Simulation summary

trigonal Pb₂Si₃C₃Sn₂ (space group P3m1, no. 156) by DFT-r2SCAN (remark: doubtful: it includes the strain energy of another functional's geometry) => formation energy 0.35 eV per atom
tetragonal Sr₂PtTeO₆ (space group I4/m, no. 87) by DFT-PBE => formation energy -1.66 eV per atom
rhombohedral InBSbAs (space group R3m, no. 160) by revPBE => formation energy 0.14 eV per atom
hexagonal Au₂V₃S₆Te (space group P6̄2m, no. 189) by PET-MAD-S 1.6 (machine-learned potential) => formation energy -0.80 eV per atom
full-Heusler Co₂FeAl by PET-OMat-S (machine-learned potential) => formation energy -0.36 eV per atom [experiment: Co2FeAl (alloy, Pm-3m): formation enthalpy -90 kJ/mol (298 K, high-temperature direct synthesis calorimetry)]
orthorhombic TlPbCl₂Br (space group Pmma, no. 51) by SevenNet-l3i5 (machine-learned potential) => formation energy -1.03 eV per atom
hexagonal Ni₂Cu₃Co₃ (space group P6̄m2, no. 187) by DFT-PBE => formation energy 0.34 eV per atom
CuAu-ordered Ga2SbAs (space group P-4m2) by PET-OMat-S (machine-learned potential) => formation energy -0.21 eV per atom
PtHgSi (space group F-43m) by DFT-r2SCAN => formation energy 0.06 eV per atom
Ca2AlBiO6 (space group Fm-3m) by DFT-PBEsol => formation energy -2.26 eV per atom
rhombohedral ScYAlInO₆ (space group R3, no. 146) by SevenNet-0 (machine-learned potential) => formation energy -2.82 eV per atom
TaMoS2Te2 (space group P-6m2) by DFT (LDA) => formation energy -0.62 eV per atom
tetragonal VNbCo₆ (space group P4/mmm, no. 123) by DFT (LDA) (remark: doubtful) => formation energy -0.28 eV per atom
orthorhombic Ta₂O₅ (space group Pmmn, no. 59) by DFT-PBE => formation energy -2.92 eV per atom [experiment: Ta2O5 (β, orthorhombic): formation enthalpy -2047.3 kJ/mol]
trigonal Co₅PtNi₄ (space group P3m1, no. 156) by PET-OMat-S (machine-learned potential) => formation energy 0.03 eV per atom
orthorhombic FeAs₂ (space group Pnnm, no. 58) by PET-OMat-S (machine-learned potential) => formation energy -0.25 eV per atom [experiment: formation enthalpy -44 kJ/mol, or -0.152 eV/atom (orthorhombic)]